PW91 predicts that orthorhombic ordered PtGe0.5Si0.5 (Pmc2_1) (+1.5% equibiaxial strain in (001)) has a DOS within ~0.2 eV of EF of 0.257 states/eV per atom.
DFT (PBEsol) predicts that orthorhombic PdCuSnBi (Pmm2) (cell parameters taken from AuCuSnBi) has a DOS within ~0.2 eV of EF of 0.516 states/eV per atom.
r2SCAN meta-GGA predicts that trigonal MgCo2O3 (P3m1) (at 16 GPa) (remark: doubtful) has a DOS within ~0.2 eV of EF of 0.272 states/eV per atom and a spin polarization ratio near the Fermi energy of -55.74 %.
DFT (PBE) predicts that trigonal NiMo2 (P-3m1) (cell parameters taken from NiAl2) has a DOS within ~0.2 eV of EF of 1.149 states/eV per atom.
DFT (PBEsol) gives tetragonal TeMoO6 (P4/mmm) (cell parameters taken from WMoO6) (remark: doubtful) a DOS within ~0.2 eV of EF of 0.178 states/eV per atom.
PBE+D3(BJ) gives trigonal ruthenium diselenide (P-3m1) a DOS within ~0.2 eV of EF of 1.225 states/eV per atom, a mean Fermi velocity ⟨vF⟩ of 2.911 10⁵ m/s, a Hill-averaged shear modulus GH of 17.93 GPa, an isotropic Young's modulus in the Voigt–Reuss–Hill (VRH) scheme of 49.51 GPa, an energy difference ΔE vs. the pyrite-type (Pa-3) polymorph of 321.9 meV per atom and a ν_VRH of 0.381.
DFT-LDA gives trigonal NbWS3Se (P3m1) (-1% equibiaxial strain in (0001)) a DOS within ~0.2 eV of EF of 0.463 states/eV per atom.
DFT-LDA predicts that VNbO4 (I-4m2) (+1% biaxial strain in the (100) plane, other dimensions held) has a DOS within ~0.2 eV of EF of 0.640 states/eV per atom, a spin polarization ratio near the Fermi energy of 89.77 % and a max. atomic spin moment ms of 1.552 μ_B.
DFT (PBE) predicts that tetragonal LaCu2Sn2 (P4/nmm) (uniaxial strain ε = +3% along [001]) (remark: doubtful: the k-mesh, or the interpolation on it, may be too coarse) has a DOS within ~0.2 eV of EF of 0.374 states/eV per atom.
r2SCAN meta-GGA gives HfZrTiN3 (P3m1) (+1.2% biaxial strain in the (0001) plane) a DOS within ~0.2 eV of EF of 0.350 states/eV per atom, an energy relative to the unstrained structure of 4.448 meV per atom and a direction-averaged in-plane stress σip (positive for tension) of 5.563 GPa.
DFT-LDA predicts that tetragonal NiC3P4 (I-42m) has a DOS within ~0.2 eV of EF of 0.034 states/eV per atom.
DFT (PBE) gives linzhiite (iron disilicide) a DOS within ~0.2 eV of EF of 0.379 states/eV per atom, a mean Fermi velocity ⟨vF⟩ of 2.290 10⁵ m/s, a Hill-averaged shear modulus GH of 123.9 GPa, an isotropic Young's modulus in the Voigt–Reuss–Hill (VRH) scheme of 303.2 GPa, a C11 of 327.3 GPa and a C12 of 83.32 GPa. Experimentally, FeSi2 (Cmce) has a Young's modulus of 205 GPa.
DFT-LDA predicts that tetragonal Cu2MnGaSe4 (I-4) has a DOS within ~0.2 eV of EF of 0.313 states/eV per atom, a spin polarization ratio near the Fermi energy of 99.89 % and a max. atomic spin moment ms of 4.209 μ_B.
DFT (PBE) predicts that L12 TaCo3 (-3% equibiaxial strain in (111)) has a DOS within ~0.2 eV of EF of 0.851 states/eV per atom and a mean Fermi velocity ⟨vF⟩ of 2.794 10⁵ m/s.
DFT-LDA predicts that beta-FeB (Pnma) (spins ferromagnetic) has a DOS within ~0.2 eV of EF of 0.801 states/eV per atom, a spin polarization ratio near the Fermi energy of -76.57 % and a max. atomic spin moment ms of 1.121 μ_B. In the lab, FeB (Pnma) shows an ordered moment of 1.1 μB (for Fe, 4 K, magnetisation).
DFT (PBEsol) predicts that tetragonal Ni2Zn2SbAs (P4mm) (uniaxial strain ε = -1.5% along [001]) has a DOS within ~0.2 eV of EF of 0.398 states/eV per atom and an applied uniaxial stress (σ > 0 for tension) of -2.219 GPa.
DFT-LDA gives tetragonal Mn6PtNiN2 (P4/mmm) (+1.2% equibiaxial strain in (001)) a DOS within ~0.2 eV of EF of 1.191 states/eV per atom, an energy relative to the unstrained structure of 6.469 meV per atom and a direction-averaged in-plane stress σip (positive for tension) of 8.567 GPa.
DFT (PBE) gives Sb2MnFeO6 (R3) a DOS within ~0.2 eV of EF of 0.317 states/eV per atom, a spin polarization ratio near the Fermi energy of -100 % and a max. atomic spin moment ms of 3.855 μ_B.
DFT (PBE) predicts that orthorhombic GaAlNP (Pmm2) (+0.5% equibiaxial strain in (001)) (remark: doubtful) has a DOS within ~0.2 eV of EF of 0.030 states/eV per atom.
rSCAN gives monoclinic ZrTiGe2Si2 (C2) a DOS within ~0.2 eV of EF of 0.337 states/eV per atom.
DFT (PBEsol) gives monoclinic ordered Ta0.2Nb0.8C (C2/m) (uniaxial strain ε = -3% along [010]) a DOS within ~0.2 eV of EF of 0.341 states/eV per atom, an energy relative to the unstrained structure of 15.55 meV per atom and an applied uniaxial stress (σ > 0 for tension) of -15.65 GPa.
WC predicts that Co3NiSi4 (R3) (-2% biaxial strain in the (0001) plane) has a DOS within ~0.2 eV of EF of 0.396 states/eV per atom.
DFT-LDA gives trigonal copper gallium sulfide (P3m1) (-1.5% equibiaxial strain in (0001)) a DOS within ~0.2 eV of EF of 0.138 states/eV per atom.
rev-vdW-DF2 predicts that Hf2TiSe4Te2 (P3m1) (remark: doubtful) has a DOS within ~0.2 eV of EF of 0.216 states/eV per atom.